Computed values

scandium aluminum nitride (Sc2AlN3) (C2/m, monoclinic) (ordered C2/m structure with 39% unlike-atom pairs) was studied in PBEsol, where its density ρ equals 4.281 g/cm3, its ⟨d_NN⟩ equals 2.116 Å, its a-axis lattice constant equals 10.20 Å, its lattice constant b equals 3.080 Å, its lattice parameter c equals 8.680 Å and its angle between the a and c axes of the conventional cell equals 115.3 degrees. Within PBEsol, Al2AsSb (R3m) (-0.5% biaxial strain in the (0001) plane) is found to have an atomic volume of 25.9 Å³/atom. Within PBEsol, zinc tantalum oxide (ZnTa2O6) (C2/m, monoclinic) is found to have a calculated E_g of 3.74 eV. Experiment gives ZnTa2O6 (Pbcn) a band gap of 4.36 eV. aluminum indium nitride (Al2InN3) (C2/m, monoclinic) was studied in LDA, where its enthalpy of formation equals -1.08 eV/atom. tantalum molybdenum telluride (TaMoTe4) (P-6m2, hexagonal) was studied in r2SCAN+rVV10 (remark: doubtful: it includes the strain energy of another functional's geometry), where its enthalpy of formation equals -0.33 eV/atom. ordered Sn0.5Si0.5O2 (Pmn2_1, orthorhombic) (+1% (001) biaxial strain) was studied in HSE06@PBE, where its calculated E_g equals 3.40 eV. TiWSi2 (Pmm2) was studied in PBE, where its atomic volume equals 14.8 Å³/atom. CuAl2CGe (P3m1, trigonal) was studied in PET-OMAD-S (machine-learned potential) (remark: without LO-TO splitting), where its ω_max(Γ) equals 660 cm^-1. A two-dimensional structure of GeSe (under an in-plane biaxial strain of +0.8%) was studied in PBE, where its calculated E_g equals 0.99 eV. Within PW91, PtNiGeSi (P2_1/m, monoclinic) is found to have a calculated E_g of 0.00 eV. Within PBEsol, ordered Ca3Sn0.5Ge0.5O (P4/mmm, tetragonal) is found to have an enthalpy of formation of -1.67 eV/atom. potassium silver vanadium sulfide (K2AgVS4) (Fddd, orthorhombic) was studied in PBE, where its conduction-band effective mass equals 3.73 m₀. Within r2SCAN+D3(BJ), KO3Br (R3m, rhombohedral) is found to have a lowest Γ-point phonon frequency excluding acoustic modes (imaginary reported as negative) of 101.1 cm^-1, a direction-averaged optical dielectric constant of 2.838, a polarization-averaged long-wavelength refractive index of 1.685 and a birefringence (n_e − n_o) of -0.136. In the lab, it shows a refractive index of 1.599 (trigonal, at 589 nm, along c). ordered InP0.25As0.5Sb0.25 (Cm, monoclinic) was studied in r2SCAN, where its enthalpy of formation equals -0.32 eV/atom. ordered Ge0.2Si0.8C (P3m1, trigonal) was studied in PBE, where its conduction-band effective mass equals 0.34 m₀. ordered Ge0.5Si0.5C (P-6m2, hexagonal) was studied in PBE+D3(BJ), where its a-axis lattice constant equals 3.161 Å, its lattice parameter c equals 6.692 Å, its density ρ equals 3.577 g/cm3, its ⟨d_NN⟩ equals 1.825 Å, its shortest center-to-vertex distance in the Si coordination polyhedron equals 1.825 Å and its longest Si bond length in the first coordination shell equals 1.825 Å. CdCl2-type NiCl2 (R-3m) (at 4.5 GPa) was studied in PET-OMat-S+D3(BJ) (machine-learned potential), where its lowest Γ-point phonon frequency excluding acoustic modes (imaginary reported as negative) equals 193.9 cm^-1. Within PBEsol, siderite (FeCO3) (ISPIN = 1) is found to have an a-axis lattice constant of 4.470 Å, a lattice parameter c of 13.81 Å, a density ρ of 4.829 g/cm3 and a ⟨d_NN⟩ of 1.432 Å. When FeCO3 (siderite, R-3c) is measured, the density is 3.85 g/cm³ (specific gravity). When FeCO3 (siderite, calcite type, R-3c) is measured, a = 4.689, c = 15.373 Å. Within PBE, potassium iron arsenide (KFe2As2) (I4/mmm, tetragonal) (-1.5% uniaxial deformation along [110]) is found to have a net magnetic moment μ of 0.35 μB/atom. ordered Hf0.25Zr0.75O2 (P-4m2, tetragonal) (-1.5% (001) biaxial strain) was studied in PBE, where its atomic volume equals 11.2 Å³/atom. Within HSE06, 2H-AgCoO2 (P63/mmc) (+2.25% biaxial strain in the (0001) plane, other dimensions held) (remark: doubtful: the step to a band edge, which was taken from another method's bands, may not hold here) is found to have a calculated E_g of 2.60 eV. Co3Fe (Pm-3m) (on the lattice of Pt3Fe) was studied in PBE, where its net magnetic moment μ equals 2.05 μB/atom. Within PBE+D3(BJ), tantalum tungsten molybdenum selenide (TaW2MoSe8) (Pmm2, orthorhombic) (-1% (010) biaxial strain) is found to have a longest Se bond length in the first coordination shell of 2.572 Å and a strain perpendicular to the (010) plane of 0.364 %. ordered Ti0.8Zr0.2N (R-3m, rhombohedral) (under 6 GPa pressure) was studied in PBE, where its calculated E_g equals 0.00 eV. Within PBEsol, the Cu-Sn compound CuSn4 (Ccce, orthorhombic) (+1.5% (010) biaxial strain) (remark: doubtful: the k-mesh, or the interpolation on it, may be too coarse) is found to have an atomic volume of 23.6 Å³/atom. wolframite NiWO4 ((001) in-plane biaxial strain of +1.5%, no out-of-plane cell relaxation) was studied in PW91, where its conduction-band effective mass equals 1.03 m₀. Within SCAN, a two-dimensional structure of ordered W0.5Mo0.5S2 (uniaxial strain ε_xx = +0.75%, x ∥ shortest lattice vector) is found to have an EA of 4.36 eV. potassium niobium oxide (KNbO3) (R-3, rhombohedral) was studied in SevenNet-l3i5 (machine-learned potential), where its atomic volume equals 15.9 Å³/atom. When KNbO3 (P4mm) is measured, the volume is 12.98 Å³/atom (diffraction). Nb6C5N (C2/m, monoclinic) was studied in LDA, where its mean Nb-site bond distance (CN = 6) equals 2.209 Å. rhombohedral GeTe (-1.6% (0001) biaxial strain) was studied in GW (G0W0 from PBE), where its calculated E_g equals 0.22 eV. In experiments on unstrained GeTe (distorted rock salt, R3m), the band gap is 0.6 eV. Within PBEsol, OsTeSe (Pmn2_1, orthorhombic) is found to have a lowest Γ-point phonon frequency excluding acoustic modes (imaginary reported as negative) of 98.31 cm^-1. tetragonal rutile SnO2 was studied in rigid-ion Morse (force field), where its atomic volume equals 12.0 Å³/atom. As measured, it has a volume of 11.91 Å³/atom (diffraction).